Simulation summary

LiSi2BO6 in P1 / DFT (r2SCAN) / volumetric mass density 2.67 g/cm3 / decomposition energy ΔE$_{d}$ (compound minus competing phases) 30 meV/atom / cohesive energy E$_{c}$ 6.23 eV per atom
VCr2P in I-4 / DFT (PBE) / volumetric mass density 6.38 g/cm3 / decomposition energy ΔE$_{d}$ (compound minus competing phases) 37 meV/atom / cohesive energy E$_{c}$ 4.73 eV per atom / total DOS at the Fermi energy 1.04 per eV per atom
tetragonal InCuAc$_{2}$ in P4/mmm, no. 123 / DFT (r2SCAN) / ΔE$_{f}$ -0.30 eV per atom
tetragonal VRb$_{2}$F$_{4}$ in I4/mmm, no. 139 / r2SCAN+U / V/N 17.2 Å³/atom
Mg2GeO3(TeO3) in R-3 / r2SCAN+rVV10 / ΔE$_{f}$ -2.15 eV per atom
orthorhombic Ni$_{2}$MnTa$_{3}$Si$_{3}$ in Amm2, no. 38 / DFT (r2SCAN) / volumetric mass density 10.89 g/cm3 / decomposition energy ΔE$_{d}$ (compound minus competing phases) 65 meV/atom / cohesive energy E$_{c}$ 6.21 eV per atom / total DOS at the Fermi energy 0.47 per eV per atom
orthorhombic Sn$_{3}$Br$_{2}$Cl$_{4}$ in Amm2, no. 38 / optB86b-vdW / V/N 26.7 Å³/atom
tetragonal potassium manganese fluoride in I4/mcm, no. 140, element: K / r2SCAN+U / average K binding energy 4.09 eV per atom / average open-circuit voltage (OCV) for full potassium removal 4.09 V / volume expansion on K insertion, relative to the empty host 44.7 % / energy above competing phases after complete K removal -113 meV/atom / voltage averaged over the extraction of all potassium 4.09 V
W2Os5AlB2 in P4/mbm / DFT (PBE) / volumetric mass density 17.70 g/cm3 / decomposition energy ΔE$_{d}$ (compound minus competing phases) 11 meV/atom / cohesive energy E$_{c}$ 7.70 eV per atom / total DOS at the Fermi energy 0.27 per eV per atom
marcasite iron(II) disulfide / DFT (r2SCAN) / calculated E$_{gap}$ 1.34 eV
tetragonal Be$_{5}$NiB in P4/mmm, no. 123 / DFT (r2SCAN) / volumetric mass density 3.34 g/cm3 / cohesive energy E$_{c}$ 4.39 eV per atom / total DOS at the Fermi energy 0.207 per eV per atom
orthorhombic Sn$_{3}$Pd$_{5}$ in Pbam, no. 55 / DFT (PBE) / magnetic moment 0.00 Bohr magnetons per atom
Na5V3O8 in F222 / DFT (r2SCAN) / ΔE$_{f}$ -2.27 eV per atom
antifluorite copper(I) sulfide / DFT (PBE) / V/N 14.5 Å³/atom [experimental value: Cu2S (P43212): volume = 15.02 Å³/atom (diffraction)]
monoclinic VNa$_{5}$O$_{4}$F$_{2}$ in P2$_{1}$, no. 4 / DFT (r2SCAN) / calculated lowest direct bandgap 4.45 eV
cubic CsPF$_{6}$Ar$_{2}$ in Fm$\bar{3}$m, no. 225 / r2SCAN0 / V/N 20.1 Å³/atom